## BeMnF4 (No. 121)
r2SCAN+U results
atomic volume: 10.4 Å³/atom

## Tm2WO6 (No. 136)
PBE results
atomic volume: 13.3 Å³/atom

## Ba2BeO3 (No. 36)
r2SCAN results
atomic volume: 18.9 Å³/atom

## Lu4MnS7 (No. 8)
r2SCAN results
atomic volume: 20.8 Å³/atom

## AgLaOS (No. 129)
r2SCAN+D4 results
atomic volume: 18.6 Å³/atom
expt.: volume = 18.53 Å³/atom (diffraction)

## CsCu2Sb (No. 141)
HSEsol results
atomic volume: 33.0 Å³/atom

## KCu3S2 (C2/m)
r2SCAN results
atomic volume: 17.8 Å³/atom
expt.: volume = 18.23 Å³/atom (diffraction)

## huntite-type TbFe3(BO3)4
r2SCAN+U results
atomic volume: 10.0 Å³/atom

## AgCuS (No. 62)
r2SCAN results
atomic volume: 16.3 Å³/atom
expt.: AgCuS (Pmc21): volume = 17.63 Å³/atom (120 K, diffraction)

## TlBa2O3Br (No. 194)
r2SCAN results
atomic volume: 23.8 Å³/atom

## NaReO4 (No. 82)
optB86b-vdW results
atomic volume: 33.1 Å³/atom

## alpha-MnS
HSE06 results
atomic volume: 17.6 Å³/atom
expt.: volume = 17.82 Å³/atom (diffraction)